- MoSi2-type Cr2Al, at 4 GPa: LDA density of states within about 0.2 eV of the Fermi level 0.854 states/eV per atom, mean Fermi velocity 2.748 10⁵ m/s
- MgNi6As4 (P-6m2, No. 187): BEEF-vdW volume 13.9 Å³ per atom
- Ti2Co (Fd-3m, No. 227): GGA-PBEsol lattice constant a 11.07 Å, density 6.052 g/cm³, mean distance to the nearest neighbour 2.478 Å; vs measured: a = 11.287 Å (Ti2Ni type, single crystal, single-crystal XRD)
- NiAu (Pm-3m), on the lattice of PdAu: BEEF-vdW density of states within about 0.2 eV of the Fermi level 1.677 states/eV per atom, mean Fermi velocity 1.947 10⁵ m/s, spin polarisation near the Fermi level -73.41 %, largest spin moment on one atom 0.373 μB
- SrCaMgH6 (P3m1, No. 156): WC hole mass (harmonic mean over directions) 0.399 m_e
- B27-TiB, -2.4% biaxial strain in the (010) plane: r²SCAN lattice constant a 5.958 Å, lattice constant b 3.068 Å, lattice constant c 4.447 Å, density 4.795 g/cm³, mean distance to the nearest neighbour 2.065 Å, shortest distance from Ti to its first shell of neighbours 2.308 Å; vs measured: TiB (Pnma): a = 6.14, c = 4.57 Å (polycrystal, Debye-Scherrer X-ray powder diffraction, on the paper's own axes); unstrained TiB (Pnma): density = 4.5 g/cm³
- Ta2WCo9 (R3m), +1% biaxial strain in the (10-10) plane: MACE-MPA-0 (machine-learned potential) volume 12.1 Å³ per atom
- SnZrO3 (Amm2, No. 38), +1% biaxial strain in the (010) plane, other dimensions held: r²SCAN electron effective mass 0.39 electron masses
- C6H23N3NiO7S (P-1): rVV10 magnetic moment 0.05 μB per atom
- Ta3Ru (P4/mmm, No. 123), +1.5% biaxial strain in the (001) plane: r²SCAN strain normal to the (001) plane -1.357 %
- Mg4RhCd2Ag (R-3m, No. 166): r²SCAN density 6.123 g/cm³, mean distance to the nearest neighbour 2.787 Å, lattice constant a 4.668 Å, lattice constant c 22.98 Å, mean distance from the Cd site to its 14 nearest neighbours 3.053 Å
- PbZn3Se4 (R3m): GGA-PBEsol formation energy -0.53 eV per atom